Simulation summary

Calculations on K3Y(BO3)2 [No. 164] with r²SCAN yield a volume of 15.0 Å³ per atom.
With r²SCAN, we obtain for HfNbNiP [P21/m] a volume of 15.2 Å³ per atom.
With r2SCAN+rVV10, we obtain for PdCl5 [No. 2] a volume of 23.9 Å³ per atom.
Calculations on A-site-ordered perovskite EuCu3Mn4O12 with r2SCAN+U yield a volume of 9.6 Å³ per atom.
Calculations on Cs4SnO4 [No. 14] with r2SCAN+rVV10 yield a volume of 25.2 Å³ per atom. In experiments on Cs4SnO4 (P21/c), the volume is 25.88 Å³/atom (diffraction).
With r2SCAN+rVV10, we obtain for TlCe4S8 [C2/m] a volume of 31.8 Å³ per atom.
Calculations on C16H14CdN4O2Se2 [No. 14] with r2SCAN+rVV10 yield a volume of 11.6 Å³ per atom.
Calculations on Ba2PaPuO6 [No. 14] with r²SCAN yield a volume of 17.4 Å³ per atom.
Calculations on Ti4SnTe8 [No. 166] with r2SCAN+rVV10 yield a volume of 29.4 Å³ per atom.
Calculations on RbYVCl6 [No. 163] with r2SCAN+U+rVV10 yield a volume of 30.5 Å³ per atom.
With r²SCAN, we obtain for Mg2Hf2Ir3 [No. 166] a volume of 18.2 Å³ per atom.
Calculations on Cs2Cu2PaS4 [No. 12] with r2SCAN+rVV10 yield a volume of 24.4 Å³ per atom.
Calculations on KCaBeCl5 [No. 15] with r2SCAN+rVV10 yield a volume of 26.3 Å³ per atom.
Calculations on C7H16N8O4S2 [No. 5] with r2SCAN+rVV10 yield a volume of 9.3 Å³ per atom.
With r2SCAN+U, we obtain for Li2Mn(CO3)(PO4) [P21/m] a volume of 11.1 Å³ per atom.
With r2SCAN+rVV10, we obtain for K3In2P3 [No. 63] a volume of 29.3 Å³ per atom.
Calculations on SbP4O12 [C2/c] with r²SCAN yield a volume of 12.2 Å³ per atom.
With r²SCAN, we obtain for K2PuHfS4 [No. 10] a volume of 24.7 Å³ per atom.
With r2SCAN+rVV10, we obtain for PdRuCl6 [No. 12] a volume of 23.4 Å³ per atom.
With r2SCAN+rVV10, we obtain for HfZrSeS5 [No. 6] a volume of 21.3 Å³ per atom.
Calculations on Sr3Sc2(SeO3)6 [R-3c] with r²SCAN yield a volume of 15.9 Å³ per atom.
With r²SCAN, we obtain for Ti4CrGa3 [I4/mmm] a volume of 15.0 Å³ per atom.
Calculations on SrNiSi [No. 62] with r²SCAN yield a volume of 22.0 Å³ per atom.
With r²SCAN, we obtain for CoCr2Se4 [No. 227] a volume of 20.4 Å³ per atom.